Calculated properties

Compound; Space group; Case; Method; Cell volume per atom [Å³/atom]; observed
BaGeN2; I-42d; -; r2SCAN+rVV10; 15.6; -
Co3Se4; C2/m; -; PBE; 16.3; volume 16.40 Å³/atom (diffraction)
AgH3SO5; P1; -; r2SCAN; 12.2; -
Mn3Cl8; C2/m; -; r2SCAN+U+rVV10; 22.2; -
BiHf2TaO8; P2; -; r2SCAN; 12.9; -
TaNb2ReOs2; P-3m1; -; r2SCAN; 16.0; -
Hf3ZrCl4; Pm; -; r2SCAN+D4; 22.3; -
LiPbLuO4; Cmc21; -; r2SCAN; 12.0; -
Co2Nb4O13; C2/m; -; r2SCAN+U; 12.6; -
Zr2Ti3Si4; P21/c; -; r2SCAN; 16.2; -
Na2BaHfSi2O8; P-3; -; HSE06; 13.1; -
CaMgSi; Pnma; -; r2SCAN; 22.7; volume 22.93 Å³/atom (296 K, diffraction)
YFe3Co2; P6/mmm; -; PBE; 14.4; -
ZrFe4Co; F-43m; -; r2SCAN; 13.4; -
MnFe(CN)6; Fm-3m; -; r2SCAN; 17.2; -
HoMgCu2Zn2; Imm2; -; r2SCAN; 16.1; -
Li2MoTcO6; R3; -; r2SCAN; 10.0; -
Pb2CrO5; C2/m; -; r2SCAN; 16.2; volume 16.03 Å³/atom (diffraction)
KZn2(BO3)Cl2; R32; -; r2SCAN+rVV10; 20.3; -
Ca4BiO(BO3)3; Cm; -; r2SCAN; 12.8; -
Cs2TlTaSe4; I-42m; -; r2SCAN+rVV10; 36.2; -
Pr2NiCoO6; R-3; -; r2SCAN; 11.2; -
CsTl2VO4; Imm2; -; r2SCAN+rVV10; 21.0; -
Ra2BaMoO6; C2/m; -; r2SCAN; 17.5; -
SnS; P-6m2; -; PBE; 24.9; SnS (Pnma): volume 24.19 Å³/atom (diffraction)
ScIr2B; Fd-3m; no spin; r2SCAN; 14.9; -
Li5Ni3O8; P2/m; -; r2SCAN; 7.9; -
IrAgIn4; I4/mcm; -; r2SCAN; 21.2; -
NaFePO5; P1; -; r2SCAN+U; 12.3; -
BiCoO3; P21/c; -; r2SCAN+U; 11.4; -
SrCaNi8Sn4; I422; -; r2SCAN; 16.6; -
K2C2O5; Imm2; -; r2SCAN; 15.2; -